First-principles data

At the HSEsol level, In₂Te (C2/m, no. 12) shows a calculated band gap Eg of 0.00 eV.

According to HSE06, Ca₃NbO₄ (P2/c, no. 13) (remark: doubtful: a missing or small moment may come from starting with too little spin, or none) has a calculated band gap Eg of 0.00 eV.

At the PBEsol level, Mg₂V₂O₇ (P1̄, no. 2) (-3% (010) biaxial strain, out-of-plane dimension fixed) shows a calculated band gap Eg of 2.70 eV.

According to SCAN+rVV10, Ti₂Ge₃C₅ (R3m, no. 160) (same cell size and shape as Ti₂Si₃C₅) has a calculated band gap Eg of 0.92 eV.

According to WC, Ga2S2Te (I41md) (+1.5% uniaxial strain along [100]) has a calculated band gap Eg of 1.93 eV.

According to TM, Rb2HfCl4Br2 (I4/m) has a calculated band gap Eg of 3.63 eV.

According to HSE06, Nb6PdPt (Pm-3) has a calculated band gap Eg of 0.00 eV.

According to revM11, ordered MoS₁.₅Se₀.₅ (P3m1, no. 156) has a calculated band gap Eg of 5.24 eV. Experimentally, MoS1.5Se0.5 (alloy, P63/mmc) has an optical gap of 1.79 eV (1 layer, photoluminescence).